First-principles data

formula; space group; case; method; remark; result; experiment
lead zirconate titanate 50/50; Amm2; -; PET-OMAD-S+D3(BJ) (machine-learned potential); -; average volume per atom 13.2 Å³ per atom; -
zirconium(IV) silicate; Cmmm; -; WC; -; mh* (harmonic average over directions) 1.680 mₑ; -
dizirconium silicide; I4/mcm; biaxial ε∥ = +4.5%, (001) plane; PET-MAD-S 1.6 (machine-learned potential); -; "strain-induced change in total energy 56.85 meV per atom; average in-plane stress (tensile positive) 10.16 GPa"; -
NaLiB2O4; I-4; -3.6% uniaxial strain along [110], other dimensions held; DFT-PBE; -; calculated bandgap 7.03 eV; -
tantalum tin selenide TaSnSe4; P2/m; -; rev-vdW-DF2; -; compression modulus 33 GPa; -
strontium zirconium hafnium oxide Sr2ZrHfO6; Amm2; -; DFT-PBEsol; -; formation energy from the elements -3.42 eV per atom; -
potassium zinc lanthanum hydride KZnLaH6; P3m1; -; r2SCAN+D3(BJ)-ATM; -; static k value 31.1; -
rhenium iron boride ReFeB8; C2/m; -; revPBE; -; calculated bandgap 0.00 eV; -
LaZnPO; P4/nmm; +1% biaxial strain in the (100) plane; DFT-PBE; -; "c 9.041 Å; density ρ 5.610 g/cc; average nearest-neighbor distance 2.432 Å; minimum first-shell distance around O 2.371 Å; maximum first-shell O–neighbour separation r_max 2.388 Å; lattice strain perpendicular to the (100) planes -0.458 %"; unstrained LaZnPO (P4/nmm): a = 4.04, c = 8.908 Å (powder)
vacancy-ordered double perovskite cesium hexachlorotellurate(IV); -; biaxial ε∥ = -1%, (001) plane; DFT-PBEsol; -; static k value 7.4; -
MnP-type nickel monosilicide; -; pressure: 4.5 GPa; DFT-PBE; -; density of states N(E) averaged over approximately EF ± 0.2 eV 0.248 states/eV per atom; -
PbMgSeTe; R3m; -; DFT-PBE; -; formation energy from the elements -0.72 eV per atom; -
yttrium scandium nitride YSc2N3; P-3m1; +2% uniaxial strain parallel to [0001]; PET-OMat-S+D3(BJ) (machine-learned potential); without LO-TO splitting; top zone-centre optical mode 616 cm-1; -
trinickel disulphide; R32; biaxial ε∥ = -1.5%, (0001) plane; MACE-MPA-0 (machine-learned potential); -; "strain-induced change in total energy 4.135 meV per atom; average in-plane stress (tensile positive) -3.384 GPa"; -
zirconium chloronitride; -; free-standing 2D crystal, both in-plane lattice constants changed by +2.4%; CHGNet 0.3.0 (machine-learned potential); -; minimum optical phonon frequency ω_min at the Γ point (imaginary modes negative) 24.08 cm-1; -
copper aluminum selenide Cu2AlSe2; I4/mmm; -; PW91; -; average volume per atom 18.5 Å³ per atom; -
ordered Hf0.5Ti0.5O2; Cm; -2% uniaxial strain parallel to [010]; PET-OMat-S (machine-learned potential); -; "strain-induced change in total energy 3.323 meV per atom; uniaxial stress (+ tensile, − compressive) -3.900 GPa"; -
MnCo3PbGa3; R3; +1% biaxial strain in the (0001) plane; DFT-PBEsol; -; total magnetic moment per atom 0.63 Bohr magnetons per atom; -
disilver selenide; Fm-3m; biaxial ε∥ = -2.4%, (001) plane; DFT-PBE; -; average volume per atom 22.2 Å³ per atom; unstrained Ag2Se (P212121): volume 19.80 Å³/atom (diffraction)
B2AsSb; P-4m2; +2% biaxial strain in the (001) plane; DFT (LDA); -; average volume per atom 15.9 Å³ per atom; -
InAl2Sb2As; Imm2; -; DFT-PBEsol; -; average volume per atom 28.8 Å³ per atom; -
indium aluminum antimonide In2AlSb3; Imm2; -; DFT (r2SCAN); without LO-TO splitting; top zone-centre optical mode 303 cm-1; -
lanthanum yttrium aluminum oxide LaYAl2O6; I-42m; +0.8% uniaxial strain parallel to [100]; DFT-PBEsol; -; average volume per atom 10.5 Å³ per atom; -
HfSSe; P2/m; biaxial ε∥ = +1.5%, (100) plane; r2SCAN+rVV10; -; calculated Eg^dir 0.986 eV; -